Q: What does LAK give for pyrite-type MnTe2 (space group Pa-3)?
A: The spin moment of Mn is 4.49 μB.
In experiments on it, the ordered moment is 5 μB (cubic, for Mn, 4.2 K).

Q: What does MS2 give for hexagonal MnPtGa (space group P63/mmc)?
A: The spin moment of Mn is 3.82 μB.

Task: estimate the LAK result for Mn2Al3Si3O14H3 (space group P2_1/m).
Answer: spin moment of Mn 4.29 μB

Task: estimate the B3LYP result for ZnMn2As2 (space group P-3m1).
Answer: spin moment of Mn 4.18 μB

Q: What does revPBE give for zinc blende MnS?
A: The spin moment of Mn is 3.95 μB.
Experiment gives it an ordered moment of 5 μB (β, for Mn, 4.7 K).

Task: estimate the PBE0 result for MnBaF4 (space group Cmc2_1).
Answer: spin moment of Mn 4.22 μB
In experiments on it, the ordered moment is 4.8 μB (for Mn, neutron diffraction).

Task: estimate the r2SCAN0 result for Mn5Si3O12 (space group Ia-3d).
Answer: spin moment of Mn 4.42 μB

Task: estimate the r2SCAN+rVV10 result for L21 MnRu2Ge.
Answer: spin moment of Mn 3.35 μB
In experiments on it, the ordered moment is 3.8 μB (for Mn, neutron diffraction).

Task: estimate the RPBE result for BaMn2Sb2 (space group I4/mmm).
Answer: spin moment of Mn 3.87 μB
In the lab, it shows an ordered moment of 3.83 μB (for Mn, at 6 K, by neutron diffraction, on a single crystal).

Q: What does SCAN give for alpha-Mn3O4?
A: The spin moment of Mn is 3.91 μB.
When it is measured, the ordered moment is 3.25 μB (hausmannite, for Mn, 4.7 K, octahedral B' site).

Q: What does AM05 give for scacchite (MnCl2) (remark: it relaxed far from the starting structure)?
A: The spin moment of Mn is 4.32 μB.

Task: estimate the B3LYP result for NiMn (space group P4/mmm).
Answer: spin moment of Mn 3.99 μB and spin moment of Ni 1.06 μB
In the lab, NiMn (CuAu type, P4/mmm) shows an ordered moment of 3.8 μB (for Mn, 0 K).

Task: estimate the revTPSS result for MnGeAs2 (space group I-42d).
Answer: spin moment of Mn 3.82 μB